First-principles data

crystal  symmetry  system  experimental value  functional  remark  result
Heusler Rh2MnSn  Fm-3m  -  -  HSE06  -  spin moment of Rh 0.49 μB; spin moment of Mn 4.22 μB
honeycomb sodium iridate  -  -  ordered moment = 0.22 μB (for Ir, zigzag order, neutron diffraction)  r²SCAN+D4  -  spin moment of Ir 0.45 μB
Ge₃NaP₃  Pmc2₁, #26  -  -  rVV10  -  calculated least direct gap 1.31 eV
hexagonal dinickel phosphide  -  -  -  LAK  -  spin moment of Ni 0.00 μB
tellurium tetrachloride (TeCl₄)  C2/c, #15  -  volume = 29.59 Å³/atom (173 K, diffraction)  HSE06  it relaxed far from the starting structure  volume 39.3 Å³/atom
sodium chloride (NaCl)  -  -  band gap = 9.0 eV  revPBE  -  calculated least direct gap 5.04 eV
zircon-type ytterbium phosphate  -  -  a = 6.816, c = 5.966 Å (tetragonal)  optB86b-vdW  -  lattice constant a 6.858 Å; lattice constant c 6.028 Å
B1 potassium fluoride  -  -  Debye temperature = 336 K (calorimetric, low-temperature limit)  r²SCAN0  -  Debye temperature 337 K
CMgNi₃  Pm3̄m, #221  -  -  BLYP  -  net moment 0.00 μB/atom
AsK₃S₁₁Ta₂  Cc, #9  geometry: r2SCAN  optical gap = 2.21 eV (powder, electronic absorption spectroscopy)  DD-r²SCANH with spin-orbit coupling  -  calculated least direct gap 3.43 eV
monoclinic Cu2GeS3  Cc  -  a = 6.449, b = 11.319, c = 6.428 Å (on the paper's own axes)  r²SCAN+D4  -  lattice constant a 6.394 Å; lattice constant b 11.167 Å; lattice constant c 6.413 Å; cell angle β 109.02 degrees
NaV2O4  C2/c  -  -  r²SCANh  -  lattice constant a 11.736 Å; lattice constant b 5.783 Å; lattice constant c 5.069 Å; cell angle β 108.17 degrees
nickel orthoborate kotoite  -  -  -  revPBE  -  spin moment of Ni 1.57 μB
Cu₂S₄SnTl₂  Ibam, #72  -  volume = 22.58 Å³/atom (175 K, diffraction)  optB86b-vdW  -  volume 22.6 Å³/atom
EuGe₃Ir  I4mm, #107  -  -  PBE+D3  -  isotropic shear modulus 45.7 GPa; isotropic Young's modulus 119 GPa; isotropic Poisson's ratio 0.305; elastic constant C11 172 GPa; elastic constant C12 52.0 GPa; elastic constant C13 75.8 GPa
Bi₂I₄O₁₃  P2₁2₁2₁, #19  -  -  r²SCAN+D3  -  energy of formation -0.65 eV/atom